Simulation summary

We ran LDA on 4H-Ag [P63/mmc] (-1.2% uniaxial strain along [11-20]) and found that its cell volume per atom is 16.0 Å^3/atom. When unstrained Ag (P63/mmc) is measured, the volume is 18.04 Å³/atom (diffraction).

When W3MoS3Se5 [P3m1, trigonal] (biaxially strained by -2% in the (0001) plane) is calculated with rVV10, the lowest zone-centre optic mode frequency (negative when imaginary) is 15.78 1/cm.

When Si3Sb4 [Fd-3m, cubic] is calculated with PET-MAD-S 1.6 (machine-learned potential), the E_f is 0.39 eV atom⁻¹.

We ran r²SCAN on BeZn4Se3Te2 [Imm2, orthorhombic] (-1.5% uniaxial deformation along [010]) and found that its static dielectric constant is 9.7.

We ran GGA-PBEsol on LiMg2GaS4 [I-42m, tetragonal] and found that its E_f is -1.23 eV atom⁻¹.

We ran HSE on Y6Al2C [Fm-3m, cubic] and found that its density of states within about 0.2 eV of the Fermi energy is 0.610 states/eV per atom.

When CdAl2O4 [Pnma] is calculated with r²SCAN, the lowest zone-centre optic mode frequency (negative when imaginary) is 78.30 1/cm, the mean electronic dielectric constant ε∞ is 3.719 and the orientationally averaged refractive index in the long-wavelength limit is 1.929.

When HfCoP [P-6m2] is calculated with GGA-PBEsol (remark: without LO-TO splitting), the maximum zone-center phonon frequency (no LO-TO splitting) is 431 1/cm.

We ran r²SCAN on CuHg2AlTe4 [I-4, tetragonal] (remark: doubtful) and found that its lattice thermal conductivity at room temperature, averaged over x, y and z is 1.322 W m-1 K-1, its phonon thermal conductivity along the c-axis at room temperature is 1.312 W m-1 K-1 and its isotropic average of the lattice thermal conductivity tensor at room temperature in the absence of isotopic disorder is 1.325 W m-1 K-1.

When Mg2La2CuAgP4 [Cm] is calculated with HSE, the calculated VBM–CBM gap is 1.10 eV.

When Ti2WPt [Fm-3m, cubic] (constrained to the Ti2WCu lattice) is calculated with r²SCAN, the density of states within about 0.2 eV of the Fermi energy is 0.246 states/eV per atom, the intraband plasma frequency ωp (isotropic average) is 2.908 eV and the ⟨ρλ⟩ (orientational average) is 27.63 10⁻¹⁶ Ω m².

We ran HSE on RbO4Cl [I-42m, tetragonal] (constrained to the KO4Cl lattice) and found that its calculated VBM–CBM gap is 7.96 eV.

When Ag2HgGeS3Te [Cm, monoclinic] (biaxially strained by +3% in the (001) plane) is calculated with SevenNet-0 (machine-learned potential), the cell volume per atom is 26.4 Å^3/atom.

When L12 Ni3Sn [Pm-3m, cubic] is calculated with PET-MAD-S 1.6 (machine-learned potential), the cell volume per atom is 12.6 Å^3/atom. Measurements on it find a volume of 13.03 Å³/atom (diffraction).

We ran r²SCAN on TaNbBi2 [Pmm2] (-1% biaxial strain in the (010) plane) and found that its longest center-to-vertex distance in the Nb coordination polyhedron is 2.883 Å and its strain along the (010) plane normal is 1.321 %.

We ran PBEsol+DMFT on Ca3MnC4 [C2/m, monoclinic] and found that its maximum long-time d-shell magnetic moment in the paramagnetic phase is 2.366 Bohr magnetons and its largest instantaneous d-shell magnetic moment is 2.760 Bohr magnetons.

We ran SevenNet-0 (machine-learned potential) on Zr2CuH2 [I4/mmm] and found that its cell volume per atom is 12.6 Å^3/atom.

When GeSe [R-3m] (+3.6% shear strain between [1-100] and [11-20]) is calculated with vdW-DF3-opt2 (remark: without LO-TO splitting), the maximum zone-center phonon frequency (no LO-TO splitting) is 248 1/cm. Experiment gives unstrained GeSe (gamma, hexagonal layered, P63mc) a highest zone-centre phonon of 269 cm⁻¹ (Raman spectroscopy).

We ran optB86b-vdW on CaAlInO4 [P21/m, monoclinic] and found that its cell volume per atom is 12.3 Å^3/atom.

We ran HSE on La2NiCuGe2 [P-6m2, hexagonal] and found that its lowest zone-centre optic mode frequency (negative when imaginary) is 74.84 1/cm.

We ran MACE-MPA-0 (machine-learned potential) on CaSb2HfO6 [R3] and found that its VRH shear modulus G is 24.18 GPa, its polycrystalline Young's modulus (Hill) is 62.11 GPa, its single-crystal elastic constant C11 is 114.3 GPa, its single-crystal elastic constant C12 is 57.44 GPa, its single-crystal elastic constant C13 is 15.20 GPa and its single-crystal elastic constant C33 is 63.88 GPa.

We ran rMGGAC on Ca3BeN2O [P4/mmm, tetragonal] and found that its calculated direct band gap is 1.968 eV.

We ran GGA-PBEsol on Li2AlBSe4 [I-4, tetragonal] and found that its θD from the mean sound velocity is 286.6 K.

We ran r2SCAN+rVV10 on rhombohedral LaFeO3 (-2% uniaxial deformation along [0001]) and found that its spin polarisation in the vicinity of the Fermi level is -18.78 %, its largest local spin magnetic moment μ_spin is 3.923 Bohr magnetons, its strain energy Es is 3.729 meV per atom and its axial stress under uniaxial loading (tensile positive) is -4.552 GPa. Experimentally, unstrained LaFeO3 (Pnma) has an ordered moment of 3.77 μB (powder, for Fe, time-of-flight neutron diffraction).